Calculated properties

## Ga2Mo3Ru3 (space group R3m)
GGA-PBEsol results
volume: 14.2 A^3/atom

## FeRuZn4 (space group Pmmm)
WC results
net magnetization: 0.32 Bohr magnetons per atom

## chalcopyrite CuGaS2, +0.75% uniaxial strain parallel to [100]
PET-OMat-S (machine-learned potential) results
volume: 19.2 A^3/atom
experiment: unstrained CuGaS2 (I-42d): volume = 18.72 Å³/atom (diffraction)

## Ruddlesden–Popper O10Sr4V3
r2SCAN meta-GGA results
remark: not the ground state
average DOS within approximately ±0.4 eV of the Fermi level: 0.302 states/eV per atom
electron spin polarization in an energy window around EF: 90.66 %
maximum spin magnetic moment on a single atom: 1.046 μ_B

## Hf3TiSe8 (space group R-3m)
DFT-LDA results
average DOS within approximately ±0.4 eV of the Fermi level: 0.209 states/eV per atom

## Ru5Si4W (space group P4/mmm)
SevenNet-0 (machine-learned potential) results
volume: 13.3 A^3/atom

## Na2BeGeP2 (space group P3m1)
HSE06 hybrid DFT results
calculated direct band gap: 2.374 eV

## CoH4K2O10Se2 (space group P-1)
PBEsol+DMFT results
largest local d moment surviving at long times in the paramagnet: 2.852 μ_B
largest instantaneous d-shell magnetic moment: 2.881 μ_B

## AsBiLa2 (space group P4/mmm)
r2SCAN-L results
formation energy per atom: -1.42 eV atom⁻¹

## Cl4GaLi (space group I-4), under 1 GPa
r2SCAN meta-GGA results
volume: 24.1 A^3/atom

## AgSnZr (space group P-62m), same cell size and shape as ZrAgAl
DFT-LDA results
average DOS within approximately ±0.2 eV of the Fermi level: 0.725 states/eV per atom

## NiPd5Si3 (space group I-4m2), -1.5% uniaxial strain parallel to [100]
GGA-PBEsol results
average DOS within approximately ±0.2 eV of the Fermi level: 0.508 states/eV per atom
energy relative to the unstrained structure: 1.265 meV/atom
σ (uniaxial, tension positive): -0.326 GPa

## Au4Ti (space group I4/m)
GGA-PBEsol results
formation energy per atom: -0.33 eV atom⁻¹

## FeCoPd5 (space group R3m)
PET-OMat-S (machine-learned potential) results
elastic stiffness constant C44: 53.76 GPa
Poisson's ratio (Hill): 0.328
aggregate compressional wave velocity VP: 4.713 km/s
transverse sound velocity vt of the polycrystalline aggregate: 2.386 km/s
Debye characteristic temperature from elastic data: 327.5 K

## Al2Cu3Y (space group Cmmm)
r2SCAN meta-GGA results
calculated bandgap: 0.00 eV

## In3TiSn2N2 (space group P3m1)
PET-OMat-S (machine-learned potential) results
remark: without LO-TO splitting
top zone-centre optical mode: 514 cm^-1

## SnGeSe2 (space group Pmn21), +1% uniaxial strain along [100]
DFT-LDA results
calculated direct band gap: 0.842 eV

## ReW8 (space group I4/mmm)
r2SCAN meta-GGA results
formation energy per atom: 0.01 eV atom⁻¹

## CMgN2 (space group R-3m), biaxially strained by -0.5% in the (11-20) plane
GGA-PBEsol results
remark: doubtful
effective mass of electrons: 0.95 m_0

## Hf4Ru5Li (space group P4/mmm), on the lattice of Hf4Ru5Zn
r2SCAN meta-GGA results
elastic stiffness constant C44: 46.55 GPa
Poisson's ratio (Hill): 0.304
aggregate compressional wave velocity VP: 4.568 km/s
transverse sound velocity vt of the polycrystalline aggregate: 2.424 km/s
Debye characteristic temperature from elastic data: 319.0 K

## GaNi6Ti (space group P4/mmm), +1.8% [100]/[001] shear strain
HSE06 hybrid DFT results
calculated bandgap: 0.00 eV

## Al4ZrHfO10 (space group Amm2)
SevenNet-l3i5 (machine-learned potential) results
formation energy per atom: -3.10 eV atom⁻¹

## C6F4I2 (space group P2_1/c), under 1.5 GPa
rVV10 results
calculated direct band gap: 2.611 eV

## CoMoRuSi3 (space group Pmm2)
PET-OMat-S (machine-learned potential) results
bulk modulus: 176 GPa

## Al2CoPt2 (space group Imm2)
LAK results
average DOS within approximately ±0.2 eV of the Fermi level: 0.534 states/eV per atom

## C14H6Mn2O6 (space group P-1)
HSE06+D3 results
a: 6.772 Å
unit cell dimension b: 6.986 Å
lattice parameter c: 8.258 Å
density: 1.856 g/cc
average distance from each atom to its closest neighbor: 1.184 Å
shortest H–neighbor distance in the first coordination shell: 1.075 Å
experiment: a = 6.764, b = 6.99, c = 8.232 Å (single crystal, 150 K, single-crystal X-ray diffraction, on the paper's own axes)

## CoF4Ge (space group Pmn2_1)
PBEsol+DMFT results
largest local d moment surviving at long times in the paramagnet: 2.936 μ_B
largest instantaneous d-shell magnetic moment: 2.947 μ_B

## CdPt4Zn3 (space group I4/mmm)
GGA-PBEsol results
average DOS within approximately ±0.2 eV of the Fermi level: 0.228 states/eV per atom

## Ag3Ti2 (space group I4/mmm), under 5 GPa
HSE06 hybrid DFT results
average DOS within approximately ±0.2 eV of the Fermi level: 0.428 states/eV per atom
electron spin polarization in an energy window around EF: -3.49 %
maximum spin magnetic moment on a single atom: 0.966 μ_B

## C20H16Br4FeS8Se8 (space group P-1)
SOGGA results
average DOS within approximately ±0.4 eV of the Fermi level: 0.128 states/eV per atom
electron spin polarization in an energy window around EF: -43.70 %
maximum spin magnetic moment on a single atom: 3.610 μ_B

## MgAuSb (space group F-43m), -2% biaxial strain in the (001) plane
HSE06 hybrid DFT results
volume: 22.2 A^3/atom

## LiS8 (space group Cm), under 3 GPa
PET-MAD-S 1.6 (machine-learned potential) results
volume: 20.5 A^3/atom